crystal, symmetry, system, method, remark, result, measured
pyrite-type Bi2Pt, -, -, rev-vdW-DF2, -, electronic density of states near the Fermi level (within about 0.4 eV) 0.407 states/eV per atom, -
Ta2RuFe, P4/mmm, on the lattice of V2RuFe, PBEsol, -, average distance from each atom to its closest neighbor 2.507 Å; ⟨d⟩ from the Ta site to its 14 NNs 2.695 Å, -
Ag6GaSb, "Pmm2, no. 25", -, r2SCAN, -, unit-cell edge length a 4.729 Å; unit-cell edge length b 6.082 Å; lattice constant c 5.071 Å; calculated density 9.549 g cm⁻³; average distance from each atom to its closest neighbor 2.882 Å; shortest center-to-vertex distance in the Ag coordination polyhedron 2.856 Å, -
KLaO6Sn2, "P4/mmm, no. 123", -1.5% [001] uniaxial strain, PBEsol, doubtful, orientationally averaged effective hole mass (harmonic average) 1.901 m_0, -
PbPtSe4, -, "2D sheet, at the lattice parameters of SnPtSe4", BLYP, doubtful: the gap is so narrow that the bands may be crossed or inverted, theoretical minimum vertical band gap 0.347 eV, -
Na2O, "Pn-3m, no. 224", -, PET-OMAD-S+D3(BJ) (machine-learned potential), -, atomic volume 20.1 Å3/atom, Na2O (Fm-3m): volume 14.25 Å³/atom (diffraction)
NbSTe, "P-6m2, no. 187", "P-6m2 ordering, 5% unlike pairs", rev-vdW-DF2, doubtful: it includes the strain energy of another functional's geometry, E_f -0.74 eV atom⁻¹, -
alpha-BW, -, -2% [110] uniaxial strain, r2SCAN, -, ⟨ε⊥⟩ 0.476 %, -